## GeTe [Ibam]
HSE06@PBE results
remark: doubtful: the step to a band edge, which was taken from another method's bands, may not hold here
calculated band gap: 0.41 eV
experiment: GeTe (amorphous): optical gap = 0.7 eV (298 K, Tauc extrapolation, optical absorption)

## CoNi2Si6 [Immm], (100) face, 3.8 Å film
GGA-PBEsol results
work function: 4.71 eV

## InGa2As3 [P3m1], (11-20) face, 4.2 Å film
WC results
ionization potential: 5.18 eV

## HfSn3O8 [P-42m]
GGA-PBE results
density: 7.819 g/cm³
mean distance to the nearest neighbour: 2.044 Å
lattice constant a: 5.090 Å
lattice constant c: 5.431 Å
mean distance from Sn to its 4 nearest neighbours: 2.047 Å

## Pb3HgSeTe3 [Amm2], (010) face, 6.1 Å film
GGA-PBE results
calculated band gap: 0.60 eV

## ferroelectric NaNO2, (010) face, 8.1 Å film
LDA results
calculated band gap: 1.72 eV
experiment: bulk NaNO2 (Imm2): optical gap = 3.14 eV (293.15 K, optical absorption edge)

## rock-salt LuS [Fm-3m], (110) face, 7.5 Å film
GGA-PBE results
work function: 2.69 eV

## cubic GaAs, (110) face, 12.2 Å film
PBE0@PBE results
calculated smallest direct gap: 2.093 eV
experiment: bulk GaAs (F-43m): band gap = 1.42 eV (300 K, bulk)

## NbWSe4 [P-3m1], P substituting for Se (site 4 of 4), 1 in 24
GFN1-xTB (tight binding) results
density of states within about 0.4 eV of the Fermi level: 0.609 states/eV per atom

## Ta4As3P [C2], neutral Ta monovacancy (VTa) (site 1 of 3), 32-atom cell
r²SCAN results
mean outward shift of the defect site's first shell of neighbours: -0.043 Å
largest shift of a host atom: 0.133 Å

## Cr3AlO4Cl4 [Amm2], sheet, 2 layers
rev-vdW-DF2 results
largest spin moment on one atom: 2.826 μB

## Li8Se3SO16 [P1]
r²SCAN results
mean electron mass: 0.83 electron masses